Calculated properties

formula; symmetry; system; experiment; theory; remark; result
Ag2O3; Fdd2; -; -; GGA-PBE; doubtful: the result may have an error that comes from the set-up or the analysis; me* 0.95 m_e
In7AlP7As; Pm; +1.5% biaxial strain in the (001) plane; -; r2SCAN meta-GGA; -; "lattice parameter a 7.302 Å; unit cell dimension b 4.215 Å; lattice parameter c 13.67 Å; ρ_calc 4.501 g/cc; average distance from each atom to its closest neighbor 2.525 Å; shortest In nearest-neighbour distance 2.537 Å"
PdSe2; Pa-3; +4.5% biaxial strain in the (001) plane; unstrained PdSe2 (Pbca): volume 21.20 Å³/atom (diffraction); rVV10; -; cell volume per atom 22.1 Å^3/atom
YHfFe4; F-43m; -; -; PET-OMat-S (machine-learned potential); -; bulk modulus B 90 GPa
In2PSb; R3m; at 8 GPa; -; MACE-MPA-0 (machine-learned potential); -; cell volume per atom 27.5 Å^3/atom
δ′-Ti2N; I41/amd; +3% biaxial strain in the (001) plane, other dimensions held; -; PET-OMAD-S (machine-learned potential); -; "strain energy 30.53 meV per atom; mean in-plane stress (negative in compression) 12.18 GPa"
RbYOSe; Pmm2; on the lattice of RbLaOSe; -; GGA-PBEsol; -; Debye temperature from elastic wave velocities 220.7 K
HfVO4; I-4m2; input structure in space group I-4m2; -; r2SCAN+rVV10; -; magnetic moment 0.17 Bohr magnetons per atom
CaTiO2Te; P4/mmm; -; -; GGA-PBE; -; cell volume per atom 18.3 Å^3/atom
TiTa2Nb3N6; P3m1; -; -; PET-MAD-S 1.6 (machine-learned potential); -; cell volume per atom 10.7 Å^3/atom
alpha-Fe; -; -; bulk modulus 168.3 GPa (300 K); EAM (force field); -; bulk modulus B 166 GPa
Hf3ZrTi2N6; C2/m; -; -; DFT-LDA; -; theoretical E_gap 0.00 eV
SnCdTe2; R-3m; +2.25% [0001]/[11-20] shear strain; -; PET-OMat-S (machine-learned potential); -; "strain energy 0.804 meV per atom; shearing stress (τ) 0.376 GPa"
Ba2ZrTiO6; I4/mmm; -; Ba2ZrTiO6 (alloy, Pm-3m): band gap 3.3 eV (diffuse reflectance); r2SCAN meta-GGA; -; theoretical E_gap 2.81 eV
CaF2-type NiSi2; -; (111) in-plane biaxial strain of +2%; -; GFN1-xTB (tight binding); without LO-TO splitting; ω_max(Γ) 201 cm^-1
In3Te2S; I4/mmm; at 6 GPa; -; GGA-PBEsol; -; N(E) within ~0.2 eV of EF 0.394 states/eV per atom
paraelectric CsH2PO4; -; +1.5% (001) biaxial strain, out-of-plane dimension fixed; -; PET-MAD-S 1.6 (machine-learned potential); -; "strain energy 1.327 meV per atom; mean in-plane stress (negative in compression) 0.929 GPa"
Zr3Cu4Pb2; P-62m; -; -; GGA-PBEsol; -; "ρ_calc 9.726 g/cc; average distance from each atom to its closest neighbor 2.579 Å; lattice parameter a 6.641 Å; lattice parameter c 4.212 Å; average Pb-site bond length (9 nearest neighbors) 2.853 Å"
O'3-NaNiO2; C2/m; -; -; MACE-MPA-0 (machine-learned potential); -; lowest ω_opt(Γ) (< 0 if imaginary) 162.9 cm^-1
In2GaAlP4; R3m; +2.4% uniaxial deformation along [11-20]; -; PET-MAD-S 1.6+D3(BJ) (machine-learned potential); -; "strain energy 3.855 meV per atom; uniaxial tensile stress (negative in compression) 2.272 GPa"
HfSiC2; P3m1; +0.75% [1-100]/[0001] shear strain; -; GGA-PBE; -; theoretical min. direct gap 1.204 eV
W2MoO9; Cmmm; -4.5% biaxial strain in the (010) plane, other dimensions held; -; GGA-PBEsol; -; theoretical E_gap 0.31 eV
stishovite (SiO2); P4_2/mnm; under 4 GPa; SiO2 (P42/mnm) at ambient pressure: optical gap 8.75 eV (single crystal, 290 K, optical absorption threshold); HSE06@PBE; -; theoretical E_gap 7.74 eV
Al2B2N3P; Amm2; -; -; MACE-MPA-0 (machine-learned potential); -; cell volume per atom 9.9 Å^3/atom